Computed values

| Formula | Space group | Method | Mean atomic volume [Å^3/atom] | lab value |
|---|---|---|---|---|
| BaPbSn | P-3m1 | r2SCAN+rVV10 | 36.2 | - |
| Sc2Ni2Te5 | #123 | r2SCAN+rVV10 | 23.6 | - |
| Fe2P2O7Cl2 | #147 | r2SCAN+U | 22.2 | - |
| GaPt3Ru3 | #176 | r²SCAN | 14.3 | - |
| Pd2ZnSiO5 | #88 | r²SCAN | 13.7 | - |
| Ga3ScO6 | #11 | r²SCAN | 11.1 | - |
| HfCrNSe2 | #143 | r2SCAN+rVV10 | 17.4 | - |
| MnCoIr2 | Pmma | r²SCAN | 13.2 | - |
| In2Zn3N4 | #194 | r2SCAN+rVV10 | 13.4 | - |
| delafossite CuLaO2 | - | r2SCAN+rVV10 | 17.9 | volume = 18.10 Å³/atom (diffraction) |
| V2OS3 | #11 | r²SCAN | 17.8 | - |
| Fe2KOF5 | #123 | r2SCAN+U | 13.5 | - |
| PtSiSb2 | #144 | r2SCAN+rVV10 | 23.0 | - |
| NbMg | #67 | r²SCAN | 19.8 | - |
| Sr3Co2O6 | Ccce | r2SCAN+U | 13.7 | - |
| Nb2Te | #129 | r2SCAN+rVV10 | 21.6 | - |
| MoTl2O6 | #193 | r²SCAN | 12.8 | - |
| ZrBi2CaS6 | #14 | r²SCAN | 25.4 | - |
| NiCuO3 | #44 | r²SCAN | 9.0 | - |
| Mg5O3 | #160 | r²SCAN | 12.3 | - |
| HfCuF2 | #139 | r²SCAN | 15.5 | - |
| LaCaO2 | #129 | r²SCAN | 15.6 | - |
| thorium monoarsenide | #225 | r2SCAN+rVV10 | 26.9 | volume = 26.62 Å³/atom (diffraction) |
| Bi3PbPt4HfY3 | #215 | r²SCAN | 24.4 | - |